formula  space group  case  measured  theory  remark  result
ordered Sc₀.₇₅Ga₀.₂₅N  R-3m  -  -  PET-MAD-S 1.6 (machine-learned potential)  -  formation energy -1.71 eV/atom
VTaO₄  I-4m2  (101)-layered antiferromagnetic order  -  PBEsol  -  density 6.931 g/cm³; mean distance to the nearest neighbour 1.970 Å
γ-TaNO  -  (001)-plane biaxial strain: +1.6%, cell clamped out of plane  unstrained TaNO (C2/m): optical gap 2.15 eV (roughly, at an unstated temperature)  PBEsol  -  computed band gap 2.15 eV
HfMoCP  P3m1  -  -  r2SCAN  doubtful: it includes the strain energy of another functional's geometry  formation energy -0.53 eV/atom
lead hafnate  Pbam  -1% uniaxial strain parallel to [010]  -  PBE  -  longest distance from Hf to its first shell of neighbours 2.165 Å; mean transverse strain 0.313 %
wurtzite GaN  P63mc  -2.4% uniaxial strain along [1-100]  unstrained GaN (P63mc): highest zone-centre phonon 692 cm⁻¹ (300 K, inelastic x-ray scattering)  GFN1-xTB (tight binding)  without LO-TO splitting  highest zone-center phonon frequency 464 cm-1
ordered Cd₀.₅Zn₀.₅Te  P3m1  -  -  PW91  -  mean electron effective mass 0.07 m_e
ordered Cd₀.₂₅Zn₀.₇₅Se  P3m1  -  -  PBEsol  -  density 5.463 g/cm³; mean distance to the nearest neighbour 2.462 Å; lattice constant a 4.046 Å; lattice constant c 13.39 Å; mean distance from the Se site to its 4 nearest neighbours 2.491 Å
CdHgSe2  P-4m2  +1% biaxial strain in the (001) plane  -  PBE  -  lowest optical phonon at the zone centre (negative if imaginary) 30.00 cm⁻¹
anti-CdI2-type tantalum hemicarbide  -  (0001) in-plane biaxial strain of -1.2%  -  PBE  -  density of states at the Fermi level 0.240 states/eV per atom
ordered In₀.₂₅Sc₀.₂₅Al₀.₅N  P3m1  (10-10) in-plane biaxial strain of +1%  -  r2SCAN  -  mean electron effective mass 0.30 m_e
In2AsSb  P3m1  -  -  PBE  -  volume 32.7 Å³/atom
NaCo₅O₃F₅  Cm  +1.5% uniaxial strain parallel to [010]  -  PBE  not the ground state  largest spin moment on one atom 2.476 μB; energy relative to the unstrained cell 0.645 meV/atom; uniaxial stress, positive in tension 1.144 GPa
WO3  P4/nmm  -  WO3 (P21/c): band gap 2.7 eV (indirect)  PBE0@PBE  -  computed band gap 2.83 eV
Nb₂MnFe  P4/mmm  -  -  LAK  -  net magnetic moment 0.48 μB/atom
CuAu-ordered Al₀.₅Ga₀.₅N  P-4m2  (001) in-plane biaxial strain of -1%  -  r2SCAN+D3(BJ)  -  volume 10.7 Å³/atom